First-principles data

When the (100) surface plane of tetragonal ordered Ge₀.₅SiSn₀.₅C (I4̄m2) (film thickness 3.5 Å) is calculated with WC, the ionization potential (IP) is 4.04 eV.

We ran GGA-PBEsol on the (111) surface plane of cubic C (Fd3̄m) (film thickness: 12.4 Å, termination: H) (remark: doubtful) and found that its computed smallest direct gap is 4.416 eV. Experimentally, bulk C (Fd-3m) has a smallest direct gap of 7.3 eV (ultraviolet reflectance with Kramers-Kronig analysis).

When a two-dimensional crystal of beta-GaS (3-layer stack) is calculated with HSE06, the CBM depth below vacuum is 3.72 eV.

We ran PBE0@PBE on the (112̄0) surface plane of rhombohedral ordered Rb₀.₅K₀.₅Cl (R3̄m) (film thickness 6.8 Å) and found that its computed smallest direct gap is 6.068 eV.

When a two-dimensional crystal of orthorhombic AgNO₂ (Imm2) (3-layer stack) is calculated with LDA, the cleavage energy is 0.76 J/m2.

We ran HSEsol on a two-dimensional crystal of hexagonal WS₂ (P6₃/mmc) (1 monolayer) and found that its computed smallest direct gap is 2.427 eV. Measurements on bulk WS2 (P63/mmc) find a smallest direct gap of 1.98 eV (300 K, A exciton transition energy, exciton binding not added).

When the (010) surface plane of monoclinic ZrO₂ (P2₁/c) (film thickness 10.4 Å) is calculated with HSE06 (remark: doubtful: the cell's symmetry or starting geometry may have kept it from a lower structure), the computed smallest direct gap is 3.078 eV. Measurements on bulk ZrO2 (monoclinic, P21/c) find a smallest direct gap of 5.3 eV (electron energy loss spectroscopy).

We ran WC on orthorhombic AlTaO₄ (Cmc2₁) (remark: doubtful: it includes the strain energy of another functional's geometry) and found that its E_form is -2.73 eV/atom.

When orthorhombic Ti₃WCN (Imm2) is calculated with r²SCAN, the average DOS within approximately ±0.4 eV of the Fermi level is 0.458 states/eV per atom.

We ran GGA-PBE on a neutral native S interstitial in O3-KCrS₂ (28-atom host supercell, chemical potentials taken from the elemental phases) and found that its defect formation enthalpy ΔH_f is 1.71 eV.

When the (100) surface plane of monoclinic ordered Ge₀.₈Si₀.₂ (C2/m) (film thickness: 11.5 Å, termination: H) is calculated with rev-vdW-DF2, the ionization potential (IP) is 4.25 eV.

When hexagonal WAs (P6₃mc) is calculated with PET-OMAD-S (machine-learned potential), the E_form is 0.36 eV/atom.